When rhombohedral strontium carbonate (SrCO3) (R3m) is calculated with BEEF-vdW, the volume is 13.7 Å³/atom. Experimentally, SrCO3 (Pnma) has a volume of 12.84 Å³/atom (diffraction).

We ran DFT-r2SCAN on monoclinic ordered BeHg2Te2.5Se0.5 (Cm) and found that its formation energy is -0.30 eV/atom.

We ran rMS-RPBEl on trigonal MgCu3In2 (P-3m1) (remark: doubtful: it includes the strain energy of another functional's geometry) and found that its formation energy is -0.02 eV/atom.

We ran N12 on cubic Cd3GeN (Pm-3m) and found that its volume is 18.7 Å³/atom.

We ran PET-OMAD-S (machine-learned potential) on rhombohedral ordered Sn0.25Ge0.75 (R3m) (under biaxial strain of +0.5% in the (0001) plane) and found that its volume is 25.9 Å³/atom.

When orthorhombic Ag3Si (Cmmm) is calculated with DFT-PBEsol (remark: without LO-TO splitting), the highest zone-center phonon is 201 cm-1.

When monoclinic ordered Rb0.5K0.5TlCl2 (P2/m) is calculated with r²SCAN+SOC (remark: doubtful), the hole mass (harmonic mean over directions) is 1.859 m_e.

When cubic TiCo3B (Pm-3m) is calculated with DFT-HSE06, the longitudinal speed of sound in a polycrystal is 7.432 km/s, the transverse speed of sound in a polycrystal is 4.065 km/s and the elastic Debye temperature is 620.0 K.

When tetragonal TaHf2W3 (P4/mmm) (lattice fixed to that of TaNb2W3) is calculated with PET-OMat-S (machine-learned potential) (remark: without LO-TO splitting), the highest zone-center phonon is 183 cm-1.

We ran DFT-r2SCAN on α-Ga2O3 (R-3c) and found that its lattice constant a is 4.985 Å, its lattice constant c is 13.44 Å, its density is 6.457 g/cm³ and its mean distance to the nearest neighbour is 1.925 Å. As measured, it has a = 4.982, c = 13.433 Å (powder) and a density of 6.4 g/cm³ (α).

When monoclinic SnGe5P6 (Cm) (under an applied pressure of 1.5 GPa) is calculated with rVV10, the lowest optical phonon at the zone centre (negative if imaginary) is 61.44 cm⁻¹.

We ran r²SCAN+D3(BJ)-ATM on rhombohedral Cs4BeAs2 (R-3m) and found that its volume is 42.6 Å³/atom.